How well do first-principles methods describe Ni(SCN)2 (C2/m)?

### Bulk modulus
| source | value | notes |
|---|---|---|
| rev-vdW-DF2 | 28.79 GPa | calculated |
| r2SCAN+rVV10 | 30 GPa | calculated |
| expt. | 17 GPa | 295 K, synchrotron powder XRD to 4 kbar |

### Band gap
| source | value | notes |
|---|---|---|
| mBJ | 2.67 eV | calculated |
| r2SCANh | 2.50 eV | calculated |
| HSE | 2.80 eV | calculated |
| rev-vdW-DF2 | 0.26 eV | calculated |
| PBEsol+DMFT | 2.40 eV | calculated |
| AM05+U+SOC | 1.78 eV | calculated |
| G₀W₀@HSE06 | 3.98 eV | calculated |
| BEEF-vdW | 0.70 eV | calculated |
| DFT-LDA | 0.00 eV | calculated |
| optB88-vdW | 0.48 eV | calculated |
| rVV10 | 0.48 eV | calculated |
| LDA+U | 1.46 eV | calculated |
| HSEsol | 2.55 eV | calculated |
| PBEsol+SOC | 0.28 eV | calculated |
| expt. | 2.5 eV | powder, diffuse reflectance |

### Formation energy
| source | value | notes |
|---|---|---|
| rev-vdW-DF2 | 0.144 eV/atom | calculated |
| BEEF-vdW | 0.129 eV/atom | calculated |
| rVV10 | 0.08 eV/atom | calculated |
| optB88-vdW | 0.08 eV/atom | calculated |
| r2SCAN+rVV10 | 0.102 eV/atom | calculated |
| DFT-LDA | 0.14 eV/atom | calculated |
| expt. | 22.8 kcal/mol, or 0.141 eV/atom | formation enthalpy, 298 K |

### Volume
| source | value | notes |
|---|---|---|
| rVV10 | 16.01 Å³/atom | calculated |
| rev-vdW-DF2 | 15.54 Å³/atom | calculated |
| DFT-LDA | 14.36 Å³/atom | calculated |
| optB88-vdW | 15.61 Å³/atom | calculated |
| LDA+U | 14.7 Å³/atom | calculated |
| r2SCAN+rVV10 | 15.62 Å³/atom | calculated |
| BEEF-vdW | 17.27 Å³/atom | calculated |
| expt. | 15.96 Å³/atom | 2 K, diffraction |

### Curie-Weiss temperature
| source | value | notes |
|---|---|---|
| r2SCAN+rVV10 | 75 K | calculated |
| expt. | 29 K | from the magnetic susceptibility, on a powder |